rock-salt TaC in Fm$\bar{3}$m, -3.6% biaxial strain in (111), no Poisson relaxation; rVV10; near-Fermi-level density of states (DOS, window half-width ≈ 0.2 eV): 0.296 states/eV per atom; mean Fermi speed: 9.924 10⁵ m/s; strain-induced change in total energy: 75.76 meV atom⁻¹; ⟨σ$_∥$⟩ (tension positive): -31.64 GPa
Sc2HfNiCu2Al3 in Amm2, +2.4% biaxial strain in the (001) plane; PET-OMat-S (machine-learned potential); volume: 16.8 Å3/atom
Zr$_2$WTe$_6$ in C2/m; rev-vdW-DF2; E$_f$: -0.51 eV atom⁻¹
MnCo3Al2 in P-3m1; PET-OMat-S (machine-learned potential); C$_{44}$: 89.98 GPa; VRH Poisson's ratio: 0.262; longitudinal sound velocity v$_l$ (polycrystalline): 6.813 km s⁻¹; transverse elastic wave velocity in the polycrystal: 3.868 km s⁻¹; Debye temperature (elastic): 566.2 K
B2 TiRu in Pm$\bar{3}$m, [110], [001] shear strain component = +6.75%; PET-OMAD-S (machine-learned potential); strain-induced change in total energy: 17.05 meV atom⁻¹; tangential stress: 5.799 GPa
CSe2 in P42/mnm, started as P41212; HSE06+D3; calculated band gap: 3.14 eV
Li3NbS2Se2 in Cmm2; DFT (PBEsol); volume: 28.4 Å3/atom
CoPdNi$_4$ in C2/m, +1.5% uniaxial deformation along [100]; r2SCAN meta-GGA; volume: 11.5 Å3/atom
ordered AlP$_{0.2}$As$_{0.8}$ in R$\bar{3}$m; GFN1-xTB (tight binding); volume: 16.6 Å3/atom
Zr$_3$Pt$_2$NiGe$_3$ in P3m1, -1% biaxial strain parallel to (11$\bar{2}$0); DSH+SOC; calculated minimum vertical band gap: 1.583 eV
AgCd2GaS4 in Pmn21, -3.6% uniaxial strain along [001]; r2SCAN meta-GGA; calculated minimum vertical band gap: 1.666 eV [measured: unstrained AgCd2GaS4 (Pmn21): band gap 2.28 eV (single crystal, 297 K, optical absorption edge)]
Bi$_2$O$_2$Se in I4/mmm; vdW-DF2 (remark: doubtful: the gap is so narrow that the bands may be inverted); electron effective mass m*: 0.16 m₀ [measured: electron mass 0.17 m_e (tetragonal anti-ThCr2Si2 type, single crystal, in the basal plane, Shubnikov-de Haas)]